| Crystal | Symmetry | Case | Method | Remark | Magnetic moment [μ_B/atom] | observed |
|---|---|---|---|---|---|---|
| Pd6NiAu | P4/mmm | AFM, alternating (100) planes | DFT-PBEsol | doubtful | 0.00 | - |
| beta-manganese monoboride | - | uniaxially strained by -1.5% along [010] | DFT-PBEsol | - | 0.88 | unstrained MnB (Pnma): saturation moment per atom = 0.96 μB (0 K) |
| UPt | Cmcm | under biaxial strain of +3.6% in the (001) plane | PBEsol+SOC | doubtful: a label or description may not fit the structure that was computed | 0.35 | unstrained UPt (CrB type, Cmcm): saturation moment per atom = 0.1 μB (approximate, magnetization) |
| Ni2Co7 | Immm | under biaxial strain of +2% in the (100) plane | DFT-PBEsol | - | 1.42 | - |
| Sc2CoAl | P4/mmm | lattice parameters set to Sc2CoIn values | DFT (LDA) | - | 0.00 | - |
| half-Heusler ErNiSb | F-43m | under biaxial strain of +1% in the (110) plane | hybrid DFT (HSE06) | - | 1.00 | - |
| Fe5Ge | P-3m1 | lattice parameters set to Fe5Sn values | DFT-PBEsol | - | 1.91 | - |
| Sc3Ag3VSe8 | R-3m | - | DFT-PBEsol | - | 0.07 | - |
| Fe3Cu2Co2 | C2/m | lattice parameters set to Ru3Cu2Co2 values | PBEsol+SOC | - | 1.58 | - |
| H4MnSb3NS6 | R3 | - | hybrid DFT (HSE06) | - | 0.33 | - |
| Ti2Cu3 | P4/nmm | +3.6% biaxial strain in the (001) plane, other dimensions held | hybrid DFT (HSE06) | - | 0.10 | - |
| MnIr3 | Cmcm | - | DFT-PBEsol | - | 0.00 | - |
| NiAgB2F8 | P-3m1 | - | DFT (r2SCAN) | - | 0.10 | - |
| TaCo | P4/mmm | on the lattice of TaPd | DFT (LDA) | - | 0.00 | - |
| MoCrPt6 | P4/mmm | under biaxial strain of +3% in the (100) plane | BEEF-vdW | - | 0.54 | - |
| UNi2Ge2 | I4/mmm | +3% biaxial strain in the (100) plane | PBEsol+SOC | - | 0.00 | - |
| Cu2CrGeSe4 | I-42m | under biaxial strain of +1.5% in the (001) plane | DFT (r2SCAN) | - | 0.50 | - |
| IrRuO3 | Pm-3m | - | r2SCAN+SOC | doubtful | 0.48 | - |
| L10 NiPt | P4/mmm | - | r2SCAN+rVV10 | - | 0.63 | Ni0.5Pt0.5 (alloy, Fm-3m): saturation moment per atom = 0.22 μB (average moment per atom) |
| Pt4NiCu5 | C2/m | - | DFT (LDA) | - | 0.00 | - |
| Cd3Dy | Fm-3m | - | DFT (LDA) | not the ground state | 1.16 | - |
| VMnFeGa | F-43m | uniaxially strained by +1.2% along [111] | rVV10 | - | 0.23 | unstrained VMnFeGa (alloy, disordered L2_1-type Heusler, Fe/Mn mixed 50:50, Fm-3m): saturation moment per atom = 0.23 μB (5 K, isothermal magnetization) |
| HfZr2CrN4 | C2 | lattice parameters set to HfZr2TiN4 values | DFT-PBEsol | - | 0.30 | - |
| CaMnRuSi2 | I-4m2 | moments aligned ↑↑↓ | BEEF-vdW | - | 0.16 | - |